Computed values

Q: What does DFT (PBE) give for GST225 in Cm, monoclinic?
A: The volume per atom is 32 Å^3/atom.

Task: estimate the DFT (PBEsol) result for ordered Ga$_{0.5}$Al$_{0.5}$P$_{0.5}$Sb$_{0.5}$ in P3m1, trigonal ([1$\bar{1}$00]–[0001] shear strain: +1.12%).
Answer: energy difference ΔE with respect to the unstrained lattice 0.264 meV per atom and tangential stress 0.303 GPa

Task: estimate the hybrid DFT (HSE06) result for an isolated sheet of Pb1 Sb2 Te4.
Answer: CBM depth below vacuum 4.3 eV

Task: estimate the GW (G0W0 from PBE) result for ordered Ge$_{0.5}$Sn$_{0.5}$O$_2$ in Cmmm, orthorhombic.
Answer: calculated VBM–CBM gap 2.6 eV

In the lab, unstrained CdCr2Se4 (spinel, Fd-3m) shows a saturation moment per atom of 0.854 μB.
Task: estimate the DFT (PBE) result for cadmium selenochromite in Fd$\bar{3}$m, cubic (with the lattice vectors of ZnCr$_2$Se$_4$).
Answer: magnetic moment 0.9 Bohr magnetons per atom

In experiments on Si (Fd-3m), the shear modulus is 66.5 GPa. In experiments on Si (amorphous), the Poisson's ratio is 0.22 (298 K). In experiments on Si (diamond cubic, Fd-3m), the Young's modulus is 179 GPa (298 K).
Task: estimate the PET-OMAD-S (machine-learned potential) result for simple cubic elemental silicon.
Answer: isotropic shear modulus μ (Hill approximation) 39.27 GPa, Young's modulus (Voigt–Reuss–Hill average) 104.1 GPa, elastic stiffness constant C$_{11}$ 240.6 GPa, elastic stiffness constant C$_{12}$ 28.64 GPa, elastic stiffness constant C$_{44}$ 17.18 GPa and Poisson's ratio ν$_H$ in the Hill approximation 0.325

Q: What does DFT (PBEsol) give for Co1 Cu1 in P4/nmm, tetragonal?
A: The ρ$_{calc}$ is 9.353 g/cm^3, the average distance from each atom to its closest neighbor is 2.432 Å, the lattice constant a is 2.502 Å, the cell parameter along the c axis is 6.947 Å and the Cu-site bond length averaged over the 12 nearest neighbours is 2.514 Å.

Q: What does DFT (PBE) give for Pb3ZrSn2O9 in Amm2?
A: The volume per atom is 15 Å^3/atom.